First-principles data

LiAgPb2I6 in R3 | SCAN | CBM effective mass 0.65 m_0
monoclinic CuHg2ScTe4 in Cm, monoclinic | r²SCAN | lowest zone-center optical phonon frequency (negative if imaginary) 16.82 cm⁻¹
orthorhombic Cs2H2FI3 in Fmm2, orthorhombic | vdW-DF3-opt2 | directionally averaged hole effective mass (harmonic mean) 0.733 m_0
monoclinic InVO4 in C2/m, monoclinic | r²SCAN | formation energy -2.3 eV atom⁻¹
V2WC2 in R3m | r²SCAN | ρ_0λ along c 6.250 10⁻¹⁶ Ω m²
monoclinic Na2In2Se3Te in C2, monoclinic | DFT-LDA (remark: doubtful: it includes the strain energy of another functional's geometry) | formation energy -0.7 eV atom⁻¹
BaTaNO2 in P4mm | MS0 | CBM effective mass 0.52 m_0
rhombohedral SrCO3 in R3m, rhombohedral | HSE | elastic tensor component C13 29.40 GPa | elastic tensor component C33 55.86 GPa | elastic tensor component C44 22.55 GPa | Poisson's ratio (Hill) 0.260 | longitudinal wave speed c_L in a polycrystal 5.066 km s⁻¹ | transverse acoustic velocity v_T in polycrystalline form 2.885 km s⁻¹; vs observed: SrCO3 (Pnma): longitudinal speed of sound 5.3 km/s (isotropic average from Brillouin elastic constants), transverse speed of sound 2.8 km/s (isotropic average from Brillouin elastic constants)
orthorhombic CsK2Br3 in Immm, orthorhombic, under 6 GPa pressure | revM06 | theoretical minimum vertical band gap 7.276 eV
tetragonal NiNbAl2 in P4/mmm, tetragonal | MS1 | formation energy -0.4 eV atom⁻¹
tetragonal MgAuCu2 in I4/mmm, tetragonal | GGA-PBEsol (remark: without LO-TO splitting) | ω_max(Γ) 286 cm⁻¹
tetragonal Tl2SbBi in I-42d, tetragonal | PET-MAD-S 1.6 (machine-learned potential) | mean atomic volume 39 Å^3/atom
tetragonal LaTeBr in P4/nmm, tetragonal, lattice fixed to that of LaTeCl | r²SCAN | nearest-neighbor distance averaged over all atoms 3.136 Å | mean distance between the bromine site and the 8 closest atoms 3.162 Å
tetragonal CaAg2Ge2 in I4/mmm, tetragonal, under uniaxial strain of -1% in the [110] direction | r²SCAN | lowest zone-center optical phonon frequency (negative if imaginary) 65.55 cm⁻¹
orthorhombic Ta2FeCoPt4 in Cmmm, orthorhombic | GGA-PBEsol | mean atomic volume 14 Å^3/atom
rhombohedral CrMoSi3C5 in R3m, rhombohedral | r²SCAN | formation energy 0.1 eV atom⁻¹